With PBEsol on HSE06 bands+SOC, we obtain for LiSrSb in No. 187 an isotropically averaged electron mobility μe at 300 K of 43.26 cm² V⁻¹ s⁻¹, a basal-plane electron mobility at 300 K of 40.14 cm² V⁻¹ s⁻¹, an electron mobility along the c axis at 300 K of 49.48 cm² V⁻¹ s⁻¹, a hole mobility at 300 K averaged over x, y and z of 81.51 cm² V⁻¹ s⁻¹, a hole mobility perpendicular to the c axis at 300 K of 104.6 cm² V⁻¹ s⁻¹ and a hole drift mobility μp (∥ c, T = 300 K) of 35.37 cm² V⁻¹ s⁻¹. With PBEsol on HSE06 bands+SOC, we obtain for Ba₂AgSb in No. 160 an isotropically averaged electron mobility μe at 300 K of 96.77 cm² V⁻¹ s⁻¹, a basal-plane electron mobility at 300 K of 98.67 cm² V⁻¹ s⁻¹ and an electron mobility along the c axis at 300 K of 92.97 cm² V⁻¹ s⁻¹. Calculations on B₃As₂Sb in No. 119 (-2% biaxial strain parallel to (001)) with PBEsol on HSE06 bands+SOC yield an isotropically averaged electron mobility μe at 300 K of 1237 cm² V⁻¹ s⁻¹, an average in-plane electron mobility at 300 K (strain plane) of 969.3 cm² V⁻¹ s⁻¹, a 300 K electron mobility, perpendicular to the plane of strain of 1772 cm² V⁻¹ s⁻¹, a hole mobility at 300 K averaged over x, y and z of 6068 cm² V⁻¹ s⁻¹, an in-plane averaged hole mobility μh (strained plane, T = 300 K) of 5490 cm² V⁻¹ s⁻¹ and a mobility of holes along the normal to the strained plane at T = 300 K of 7226 cm² V⁻¹ s⁻¹. Calculations on KInS2 in I-4m2 with PBEsol on HSE06 bands+SOC yield an isotropically averaged electron mobility μe at 300 K of 106.1 cm² V⁻¹ s⁻¹, a basal-plane electron mobility at 300 K of 107.5 cm² V⁻¹ s⁻¹ and an electron mobility along the c axis at 300 K of 103.3 cm² V⁻¹ s⁻¹. Calculations on InAlN₂ in No. 156 (+0.5% biaxial strain parallel to (112̄0)) with PBEsol on HSE06 bands+SOC yield an isotropically averaged electron mobility μe at 300 K of 1025 cm² V⁻¹ s⁻¹, an average in-plane electron mobility at 300 K (strain plane) of 1034 cm² V⁻¹ s⁻¹, a 300 K electron mobility, perpendicular to the plane of strain of 1008 cm² V⁻¹ s⁻¹, a hole mobility at 300 K averaged over x, y and z of 45.08 cm² V⁻¹ s⁻¹, an in-plane averaged hole mobility μh (strained plane, T = 300 K) of 27.34 cm² V⁻¹ s⁻¹ and a mobility of holes along the normal to the strained plane at T = 300 K of 80.55 cm² V⁻¹ s⁻¹. Calculations on ScGaAlN₃ in No. 107 (under uniaxial strain of -0.8% in the [001] direction) with PBEsol on HSE06 bands+SOC yield an isotropically averaged electron mobility μe at 300 K of 182.4 cm² V⁻¹ s⁻¹, an electron mobility parallel to the applied stress at 300 K of 1.817 cm² V⁻¹ s⁻¹, an electron mobility μe at 300 K averaged over directions normal to the stress axis of 272.7 cm² V⁻¹ s⁻¹, a hole mobility at 300 K averaged over x, y and z of 136.0 cm² V⁻¹ s⁻¹, a μh along the stress axis at 300 K of 75.41 cm² V⁻¹ s⁻¹ and an average μh normal to the stress axis at 300 K of 166.2 cm² V⁻¹ s⁻¹. With PBEsol on HSE06 bands+SOC, we obtain for K₂Be₂PAs in No. 187 an isotropically averaged electron mobility μe at 300 K of 84.39 cm² V⁻¹ s⁻¹, a basal-plane electron mobility at 300 K of 98.91 cm² V⁻¹ s⁻¹, an electron mobility along the c axis at 300 K of 55.36 cm² V⁻¹ s⁻¹, a hole mobility at 300 K averaged over x, y and z of 48.66 cm² V⁻¹ s⁻¹, a hole mobility perpendicular to the c axis at 300 K of 72.97 cm² V⁻¹ s⁻¹ and a hole drift mobility μp (∥ c, T = 300 K) of 0.037 cm² V⁻¹ s⁻¹. With PBEsol on HSE06 bands+SOC, we obtain for MgMoN2 in P63/mmc an isotropically averaged electron mobility μe at 300 K of 157.5 cm² V⁻¹ s⁻¹, a basal-plane electron mobility at 300 K of 236.2 cm² V⁻¹ s⁻¹, an electron mobility along the c axis at 300 K of 0.005 cm² V⁻¹ s⁻¹, a hole mobility at 300 K averaged over x, y and z of 516.8 cm² V⁻¹ s⁻¹, a hole mobility perpendicular to the c axis at 300 K of 651.1 cm² V⁻¹ s⁻¹ and a hole drift mobility μp (∥ c, T = 300 K) of 248.0 cm² V⁻¹ s⁻¹. With PBEsol on HSE06 bands+SOC, we obtain for sphalerite-type CdSe (-1.2% biaxial strain parallel to (110)) an isotropically averaged electron mobility μe at 300 K of 788.3 cm² V⁻¹ s⁻¹, an average in-plane electron mobility at 300 K (strain plane) of 784.3 cm² V⁻¹ s⁻¹, a 300 K electron mobility, perpendicular to the plane of strain of 796.1 cm² V⁻¹ s⁻¹, a hole mobility at 300 K averaged over x, y and z of 57.82 cm² V⁻¹ s⁻¹, an in-plane averaged hole mobility μh (strained plane, T = 300 K) of 68.87 cm² V⁻¹ s⁻¹ and a mobility of holes along the normal to the strained plane at T = 300 K of 35.71 cm² V⁻¹ s⁻¹. In experiments on unstrained CdSe (zincblende, F-43m), the hole mobility is 10 cm²/(V s) (intrinsic). In experiments on unstrained CdSe (β, F-43m), the electron mobility is 500 cm²/(V s) (single crystal, 300 K, largest measured, nearly pure). With PBEsol on HSE06 bands+SOC, we obtain for InGaSSe in No. 160 (-2% biaxial strain parallel to (0001)) an isotropically averaged electron mobility μe at 300 K of 244.4 cm² V⁻¹ s⁻¹, an average in-plane electron mobility at 300 K (strain plane) of 234.2 cm² V⁻¹ s⁻¹, a 300 K electron mobility, perpendicular to the plane of strain of 265.0 cm² V⁻¹ s⁻¹, a hole mobility at 300 K averaged over x, y and z of 48.70 cm² V⁻¹ s⁻¹, an in-plane averaged hole mobility μh (strained plane, T = 300 K) of 47.07 cm² V⁻¹ s⁻¹ and a mobility of holes along the normal to the strained plane at T = 300 K of 51.96 cm² V⁻¹ s⁻¹. With PBEsol on HSE06 bands+SOC, we obtain for Sc2CS in R3m (+2% biaxial strain in the (0001) plane) an isotropically averaged electron mobility μe at 300 K of 343.9 cm² V⁻¹ s⁻¹, an average in-plane electron mobility at 300 K (strain plane) of 415.7 cm² V⁻¹ s⁻¹ and a 300 K electron mobility, perpendicular to the plane of strain of 200.4 cm² V⁻¹ s⁻¹. Calculations on Sc₃AlN₄ in No. 221 (under 15 GPa pressure) with PBEsol on HSE06 bands+SOC yield an isotropically averaged electron mobility μe at 300 K of 325.9 cm² V⁻¹ s⁻¹ and a hole mobility at 300 K averaged over x, y and z of 214.3 cm² V⁻¹ s⁻¹. With PBEsol on HSE06 bands+SOC, we obtain for BaInSb in P3m1 an isotropically averaged electron mobility μe at 300 K of 87.65 cm² V⁻¹ s⁻¹, a basal-plane electron mobility at 300 K of 110.9 cm² V⁻¹ s⁻¹, an electron mobility along the c axis at 300 K of 41.09 cm² V⁻¹ s⁻¹, a hole mobility at 300 K averaged over x, y and z of 270.4 cm² V⁻¹ s⁻¹, a hole mobility perpendicular to the c axis at 300 K of 329.2 cm² V⁻¹ s⁻¹ and a hole drift mobility μp (∥ c, T = 300 K) of 152.9 cm² V⁻¹ s⁻¹. With PBEsol on HSE06 bands+SOC, we obtain for 4H-SiC (-1.5% biaxial strain parallel to (101̄0)) an isotropically averaged electron mobility μe at 300 K of 1008 cm² V⁻¹ s⁻¹, an average in-plane electron mobility at 300 K (strain plane) of 859.8 cm² V⁻¹ s⁻¹, a 300 K electron mobility, perpendicular to the plane of strain of 1305 cm² V⁻¹ s⁻¹, a hole mobility at 300 K averaged over x, y and z of 261.4 cm² V⁻¹ s⁻¹, an in-plane averaged hole mobility μh (strained plane, T = 300 K) of 351.1 cm² V⁻¹ s⁻¹ and a mobility of holes along the normal to the strained plane at T = 300 K of 82.02 cm² V⁻¹ s⁻¹. Experimentally, SiC (4H, P63mc) has a hole mobility of 115 cm²/(V s) (298 K, undoped). Experimentally, unstrained SiC (4-layer polytype, P63mc) has an electron mobility of 900 cm²/(V s) (300 K, handbook's upper value for pure samples). Calculations on SrCaSeTe in R3m with PBEsol on HSE06 bands+SOC yield an isotropically averaged electron mobility μe at 300 K of 63.49 cm² V⁻¹ s⁻¹, a basal-plane electron mobility at 300 K of 63.35 cm² V⁻¹ s⁻¹, an electron mobility along the c axis at 300 K of 63.75 cm² V⁻¹ s⁻¹, a hole mobility at 300 K averaged over x, y and z of 47.66 cm² V⁻¹ s⁻¹, a hole mobility perpendicular to the c axis at 300 K of 57.59 cm² V⁻¹ s⁻¹ and a hole drift mobility μp (∥ c, T = 300 K) of 27.79 cm² V⁻¹ s⁻¹. Calculations on zinc-blende BP in F-43m with PBEsol on HSE06 bands+SOC yield an isotropically averaged electron mobility μe at 300 K of 1514 cm² V⁻¹ s⁻¹, an average in-plane electron mobility at 300 K (strain plane) of 1514 cm² V⁻¹ s⁻¹, a 300 K electron mobility, perpendicular to the plane of strain of 1514 cm² V⁻¹ s⁻¹, a hole mobility at 300 K averaged over x, y and z of 1112 cm² V⁻¹ s⁻¹, an in-plane averaged hole mobility μh (strained plane, T = 300 K) of 1112 cm² V⁻¹ s⁻¹ and a mobility of holes along the normal to the strained plane at T = 300 K of 1112 cm² V⁻¹ s⁻¹. When it is measured, the electron mobility is 40 cm²/(V s) (300 K) and the hole mobility is 500 cm²/(V s) (adamantine, 300 K, Hall mobility). Calculations on ZnAl₂Te₄ in No. 111 with PBEsol on HSE06 bands+SOC yield an isotropically averaged electron mobility μe at 300 K of 266.5 cm² V⁻¹ s⁻¹, a basal-plane electron mobility at 300 K of 273.4 cm² V⁻¹ s⁻¹, an electron mobility along the c axis at 300 K of 252.5 cm² V⁻¹ s⁻¹, a hole mobility at 300 K averaged over x, y and z of 70.19 cm² V⁻¹ s⁻¹, a hole mobility perpendicular to the c axis at 300 K of 75.46 cm² V⁻¹ s⁻¹ and a hole drift mobility μp (∥ c, T = 300 K) of 59.66 cm² V⁻¹ s⁻¹. Calculations on AuAlS₂ in No. 166 (+2% biaxial strain parallel to (0001)) with PBEsol on HSE06 bands+SOC yield an isotropically averaged electron mobility μe at 300 K of 411.4 cm² V⁻¹ s⁻¹, an average in-plane electron mobility at 300 K (strain plane) of 409.0 cm² V⁻¹ s⁻¹ and a 300 K electron mobility, perpendicular to the plane of strain of 416.1 cm² V⁻¹ s⁻¹. With PBEsol on HSE06 bands+SOC, we obtain for Sc₂InYN₄ in No. 8 an isotropically averaged electron mobility μe at 300 K of 252.5 cm² V⁻¹ s⁻¹ and a hole mobility at 300 K averaged over x, y and z of 75.09 cm² V⁻¹ s⁻¹. Calculations on Ge₂STe in No. 8 (+0.5% biaxial strain parallel to (100)) with PBEsol on HSE06 bands+SOC yield an isotropically averaged electron mobility μe at 300 K of 383.3 cm² V⁻¹ s⁻¹, an average in-plane electron mobility at 300 K (strain plane) of 330.6 cm² V⁻¹ s⁻¹, a 300 K electron mobility, perpendicular to the plane of strain of 488.6 cm² V⁻¹ s⁻¹, a hole mobility at 300 K averaged over x, y and z of 1206 cm² V⁻¹ s⁻¹, an in-plane averaged hole mobility μh (strained plane, T = 300 K) of 1004 cm² V⁻¹ s⁻¹ and a mobility of holes along the normal to the strained plane at T = 300 K of 1612 cm² V⁻¹ s⁻¹. Calculations on MgZrIrIn in No. 216 (+3% biaxial strain parallel to (001)) with PBEsol on HSE06 bands+SOC yield an isotropically averaged electron mobility μe at 300 K of 33.55 cm² V⁻¹ s⁻¹, an average in-plane electron mobility at 300 K (strain plane) of 30.75 cm² V⁻¹ s⁻¹, a 300 K electron mobility, perpendicular to the plane of strain of 39.14 cm² V⁻¹ s⁻¹, a hole mobility at 300 K averaged over x, y and z of 76.36 cm² V⁻¹ s⁻¹, an in-plane averaged hole mobility μh (strained plane, T = 300 K) of 78.42 cm² V⁻¹ s⁻¹ and a mobility of holes along the normal to the strained plane at T = 300 K of 72.25 cm² V⁻¹ s⁻¹. Calculations on Mg₃ZnO₄ in No. 221 (under uniaxial strain of -3% in the [111] direction) with PBEsol on HSE06 bands+SOC yield an isotropically averaged electron mobility μe at 300 K of 331.9 cm² V⁻¹ s⁻¹, an electron mobility parallel to the applied stress at 300 K of 323.2 cm² V⁻¹ s⁻¹ and an electron mobility μe at 300 K averaged over directions normal to the stress axis of 336.3 cm² V⁻¹ s⁻¹. Calculations on AlB₃N₄ in No. 6 with PBEsol on HSE06 bands+SOC yield an isotropically averaged electron mobility μe at 300 K of 102.0 cm² V⁻¹ s⁻¹, an electron mobility parallel to the applied stress at 300 K of 73.04 cm² V⁻¹ s⁻¹, an electron mobility μe at 300 K averaged over directions normal to the stress axis of 116.5 cm² V⁻¹ s⁻¹, a hole mobility at 300 K averaged over x, y and z of 29.59 cm² V⁻¹ s⁻¹, a μh along the stress axis at 300 K of 15.36 cm² V⁻¹ s⁻¹ and an average μh normal to the stress axis at 300 K of 36.71 cm² V⁻¹ s⁻¹. Calculations on GeSiC₂ in No. 160 (under +2.4% shear between [11̄00] and [0001]) with PBEsol on HSE06 bands+SOC (remark: doubtful) yield an isotropically averaged electron mobility μe at 300 K of 898.0 cm² V⁻¹ s⁻¹ and a hole mobility at 300 K averaged over x, y and z of 330.4 cm² V⁻¹ s⁻¹. Calculations on BeTe in No. 136 with PBEsol on HSE06 bands+SOC (remark: doubtful) yield an isotropically averaged electron mobility μe at 300 K of 476.9 cm² V⁻¹ s⁻¹, a basal-plane electron mobility at 300 K of 504.2 cm² V⁻¹ s⁻¹, an electron mobility along the c axis at 300 K of 422.2 cm² V⁻¹ s⁻¹, a hole mobility at 300 K averaged over x, y and z of 450.2 cm² V⁻¹ s⁻¹, a hole mobility perpendicular to the c axis at 300 K of 539.6 cm² V⁻¹ s⁻¹ and a hole drift mobility μp (∥ c, T = 300 K) of 271.3 cm² V⁻¹ s⁻¹. In the lab, BeTe (zincblende, F-43m) shows a hole mobility of 20 cm²/(V s) (298 K). With PBEsol on HSE06 bands+SOC, we obtain for GeSi2 in P-3m1 (remark: doubtful) an isotropically averaged electron mobility μe at 300 K of 1297 cm² V⁻¹ s⁻¹, a basal-plane electron mobility at 300 K of 1318 cm² V⁻¹ s⁻¹, an electron mobility along the c axis at 300 K of 1254 cm² V⁻¹ s⁻¹, an average in-plane electron mobility at 300 K (strain plane) of 1318 cm² V⁻¹ s⁻¹, a 300 K electron mobility, perpendicular to the plane of strain of 1254 cm² V⁻¹ s⁻¹ and a hole mobility at 300 K averaged over x, y and z of 1292 cm² V⁻¹ s⁻¹. Calculations on GaAl₂N₃ in No. 139 (-0.8% biaxial strain parallel to (001)) with PBEsol on HSE06 bands+SOC yield an isotropically averaged electron mobility μe at 300 K of 298.0 cm² V⁻¹ s⁻¹, an average in-plane electron mobility at 300 K (strain plane) of 332.3 cm² V⁻¹ s⁻¹, a 300 K electron mobility, perpendicular to the plane of strain of 229.4 cm² V⁻¹ s⁻¹, a hole mobility at 300 K averaged over x, y and z of 114.9 cm² V⁻¹ s⁻¹, an in-plane averaged hole mobility μh (strained plane, T = 300 K) of 105.1 cm² V⁻¹ s⁻¹ and a mobility of holes along the normal to the strained plane at T = 300 K of 134.4 cm² V⁻¹ s⁻¹. With PBEsol on HSE06 bands+SOC, we obtain for GeSi₇ in No. 121 (+2% biaxial strain parallel to (001)) (remark: doubtful) an isotropically averaged electron mobility μe at 300 K of 2078 cm² V⁻¹ s⁻¹, an average in-plane electron mobility at 300 K (strain plane) of 2887 cm² V⁻¹ s⁻¹, a 300 K electron mobility, perpendicular to the plane of strain of 461.0 cm² V⁻¹ s⁻¹, a hole mobility at 300 K averaged over x, y and z of 6032 cm² V⁻¹ s⁻¹, an in-plane averaged hole mobility μh (strained plane, T = 300 K) of 5528 cm² V⁻¹ s⁻¹ and a mobility of holes along the normal to the strained plane at T = 300 K of 7038 cm² V⁻¹ s⁻¹. Calculations on ScSeH in No. 187 with PBEsol on HSE06 bands+SOC yield an isotropically averaged electron mobility μe at 300 K of 96.17 cm² V⁻¹ s⁻¹, a basal-plane electron mobility at 300 K of 118.4 cm² V⁻¹ s⁻¹, an electron mobility along the c axis at 300 K of 51.77 cm² V⁻¹ s⁻¹, a hole mobility at 300 K averaged over x, y and z of 1108 cm² V⁻¹ s⁻¹, a hole mobility perpendicular to the c axis at 300 K of 1489 cm² V⁻¹ s⁻¹ and a hole drift mobility μp (∥ c, T = 300 K) of 345.7 cm² V⁻¹ s⁻¹. With PBEsol on HSE06 bands+SOC, we obtain for SrGaAs in No. 156 an isotropically averaged electron mobility μe at 300 K of 80.48 cm² V⁻¹ s⁻¹, a basal-plane electron mobility at 300 K of 103.7 cm² V⁻¹ s⁻¹, an electron mobility along the c axis at 300 K of 34.07 cm² V⁻¹ s⁻¹, a hole mobility at 300 K averaged over x, y and z of 263.1 cm² V⁻¹ s⁻¹, a hole mobility perpendicular to the c axis at 300 K of 282.3 cm² V⁻¹ s⁻¹ and a hole drift mobility μp (∥ c, T = 300 K) of 224.9 cm² V⁻¹ s⁻¹. With PBEsol on HSE06 bands+SOC, we obtain for ZrPtGe in F-43m (at 1.5 GPa) an isotropically averaged electron mobility μe at 300 K of 66.94 cm² V⁻¹ s⁻¹ and a hole mobility at 300 K averaged over x, y and z of 183.5 cm² V⁻¹ s⁻¹. With PBEsol on HSE06 bands+SOC, we obtain for MgIn2GeN4 in Pm an isotropically averaged electron mobility μe at 300 K of 1060 cm² V⁻¹ s⁻¹ and a hole mobility at 300 K averaged over x, y and z of 36.19 cm² V⁻¹ s⁻¹.